Calculated properties

PBEsol predicts that a sheet of In3Al2GaS3Se3 (remark: doubtful) has an IP of 5.76 eV.

PBE gives AlIn₂Sb₃ (#156) a calculated electronic band gap of 0.21 eV.

EAM (force field) gives fluorite-type CuAl₂ (#225) an atomic volume of 15.2 Å^3/atom. As measured, CuAl2 (I4/mcm) has a volume of 14.96 Å³/atom (diffraction).

LDA predicts that Au substituting for Cu in MgCuAl2 (Cmcm) (25% Au) has a D(E) averaged from about 0.4 eV below to about 0.4 eV above EF of 0.274 states/eV per atom.

r²SCAN+D3(BJ) gives a 2D form of SnSTe (#156) (2 monolayers) a workfunction of 5.02 eV.

LDA gives ordered PdAs₀.₅P₁.₅ (#1) an orientationally averaged effective hole mass (harmonic average) of 0.531 m_e, a Hill shear modulus of 59.94 GPa, an E_VRH of 154.3 GPa, a highest Γ-point phonon frequency of the simulation cell of 442.7 cm-1, an excess enthalpy over a mechanical mixture of C2/c PdAs₂ and C2/c PdP₂ of 16.43 meV per atom and a Poisson's ratio (Voigt–Reuss–Hill average) of 0.287.

MACE-MPA-0 (machine-learned potential) gives the neutral v_Th defect in β-ThCl₄ (30-atom supercell, Cl-rich conditions) (remark: doubtful: the cell, or its vacuum, may be too small for this result) a defect formation enthalpy ΔHf of 0.45 eV.

HSE06 predicts that the neutral v_As defect in ordered Li₃Sb₀.₅As₀.₅ (#166) (calculated in a cell of 32 atoms) (remark: doubtful) has a calculated largest gap near EF of 0.444 eV and a total magnetization of the cell of 1 μB.

PBE predicts that Cu₅PtNi₂Co₄ (#25) has a net spin moment of 0.66 μ_B/atom.

PET-OMat-S (machine-learned potential) gives AlBN2 (R3m) an E_form of -1.02 eV per atom.

PBE gives the Cu_Ni defect in NiO (#166) (substituted fraction x = 1/14) (remark: doubtful) a calculated E_gap (HOMO-LUMO) of 0.000 eV.

PBEsol+D3(BJ) predicts that a sheet of Sb2Te3 (under -2% of biaxial strain in its plane) (remark: doubtful: the k-points may have missed a band edge, or a crossing of bands) has an IP of 4.99 eV.